Calculated properties

Formula	Symmetry	Functional	Result	lab value
triclinic Co(AsF6)F2	P-1	r2SCAN+U	largest local moment 2.90 μB; saturation magnetization 0.00 T; magnetic energy difference ΔE = E_other − EFM (lowest-energy other order) -1 meV per magnetic atom	-
La2YP2	I4mm	r2SCAN	calculated density 4.77 g/cc; energy relative to the most stable decomposition products 95 meV per atom; E_coh 5.13 eV/atom; N(EF) 0.55 per eV per atom	-
monoclinic cobalt(II) chloride (CoCl2)	P21/c	r2SCAN+rVV10	magnetic moment 0.00 μB per atom	-
rhombohedral LiMgP	R-3m	LAK	calculated bandgap 2.41 eV	LiMgP (F-43m): band gap = 2.43 eV (optical)
Rh2SiTe2	C2/m	r2SCAN+rVV10	formation enthalpy -0.46 eV/atom	-
BaSb2O6	P-31m	PET-MAD, Reuss's bound at 300 K, on a structure that the potential relaxed and DFT didn't	bulk modulus in the Reuss approximation at 300 K computed with a machine-learned force field 83.9 GPa	-
orthorhombic strontium sulfate (SrSO4)	Pmn21	r2SCAN+rVV10	volume 14.3 Å^3/atom	SrSO4 (Pnma): volume = 12.83 Å³/atom (diffraction)
rhombohedral Cs3W2Cl9	R3m	r2SCAN+U	formation enthalpy -1.66 eV/atom	Cs3W2Cl9 (phase not stated): formation enthalpy = -2507 kJ/mol (298 K, combustion and solution calorimetry)